First-principles data

Formula	Symmetry	Case	Theory	Remark	Result	expt.
trigonal HfSi3C4	P3m1, no. 156	pressurized to 5 GPa	r2SCAN meta-GGA	-	length of lattice vector a 3.152 Å; cell parameter along the c axis 21.13 Å; density 5.675 g cm⁻³; avg. NN distance r_NN 1.917 Å; d_min(C–first shell) 1.857 Å; longest C bond length in the first coordination shell 2.156 Å	-
trigonal ZrOS	P3m1, no. 156	-	vdW-DF	-	bulk elastic modulus 48 GPa	-
orthorhombic WPN3	Amm2, no. 38	(010) in-plane biaxial strain of -1%	DFT (PBEsol)	-	longest W bond length in the first coordination shell 2.010 Å; lattice strain Δd/d_0 of the (010) planes 0.823 %	-
trigonal CoPdNi	P3m1, no. 156	(11-20) in-plane biaxial strain of +3%	DFT (PBEsol)	-	lattice strain Δd/d_0 of the (11-20) planes -1.880 %	-
orthorhombic Pt2GeSi	Pmc21, no. 26	-	DFT (PBE)	-	heat of formation -0.55 eV atom⁻¹	-
tetragonal MoAl2	I4/mmm, no. 139	-	DFT (PBEsol)	without LO-TO splitting	maximum zone-center phonon frequency (no LO-TO splitting) 320 1/cm	-
tetragonal MoPdGe	P4/nmm, no. 129	-	DFT (PBEsol)	-	heat of formation -0.14 eV atom⁻¹	-
La2PbHfO6	R-3	-	PET-OMat-S (machine-learned potential)	-	volume 16.6 Å3/atom	-
monoclinic W7Mo	C2/m, no. 12	-	DFT (PBE)	-	volume 16.1 Å3/atom	-
rhombohedral Hf2Zr3CN4	R-3m, no. 166	(0001) in-plane biaxial strain of +1%	r2SCAN meta-GGA	-	length of lattice vector a 3.274 Å; cell parameter along the c axis 39.38 Å; density 9.522 g cm⁻³; avg. NN distance r_NN 2.295 Å; d_min(N–first shell) 2.289 Å; longest N bond length in the first coordination shell 2.315 Å	-
tetragonal perovskite BaTiO3	-	-	PET-MAD-S 1.6 (machine-learned potential)	-	volume 12.9 Å3/atom	volume 12.85 Å³/atom (diffraction)
tetragonal NaAgTe	P4/nmm, no. 129	-	PET-OMAD-S (machine-learned potential)	-	heat of formation -0.51 eV atom⁻¹	-
rhombohedral Bi2PbSnO6	R-3, no. 148	-	DFT (PBEsol)	-	volume 16.2 Å3/atom	-
orthorhombic Fe2CoPt	Amm2, no. 38	-	DFT-LDA	-	net spin moment 1.81 Bohr magnetons per atom	-
monoclinic ZrTa4C5	C2/m, no. 12	(001) in-plane biaxial strain of +1.2%	PET-OMat-S (machine-learned potential)	-	strain-induced change in total energy 6.132 meV/atom; average in-plane stress (tensile positive) 7.013 GPa	-
trigonal Ga5AlN6	P3m1, no. 156	uniaxial ε_[11-20] = +1%, ε_⊥ = 0	GFN1-xTB (tight binding)	-	strain-induced change in total energy 0.694 meV/atom; σ (uniaxial, tension positive) 1.714 GPa	-
Ba3Mn2O8	R-3m	-	DFT (PBE)	-	net spin moment 0.31 Bohr magnetons per atom	-
hexagonal MnGa2SiO6	P-6m2, no. 187	-	DFT (PBEsol)	-	heat of formation -1.83 eV atom⁻¹	-
LiPd2Sn	Fm-3m	-	rev-vdW-DF2	-	bulk elastic modulus 116 GPa	-
tetragonal Sn2HfRuO6	I4/m, no. 87	-	MACE-MPA-0 (machine-learned potential)	-	minimum optical phonon frequency ω_min at the Γ point (imaginary modes negative) -79.35 1/cm	-
monoclinic CdHgZnTe3	Cc, no. 9	-	BLYP	doubtful: it includes the strain energy of another functional's geometry	E − E(Cm order, 71% unlike pairs) -0.088 meV/atom	-
orthorhombic W5Co	Cmmm, no. 65	pressurized to 2.5 GPa	DFT (PBEsol)	-	length of lattice vector a 3.158 Å; length of lattice vector b 12.97 Å; cell parameter along the c axis 4.347 Å; density 18.25 g cm⁻³; avg. NN distance r_NN 2.643 Å; d_min(W–first shell) 2.640 Å	-
orthorhombic KAuTe5	Ibam, no. 72	-	r2SCAN+D3(BJ)	doubtful: it includes the strain energy of another functional's geometry	heat of formation -0.28 eV atom⁻¹	-
trigonal ZrV5CN5	P3m1, no. 156	(0001) biaxial strain, ε_∥ = +2%, ε_⊥ = 0	r2SCAN meta-GGA	-	DOS within ~0.4 eV of E_F 0.451 states/eV per atom; average in-plane stress (tensile positive) 13.44 GPa	-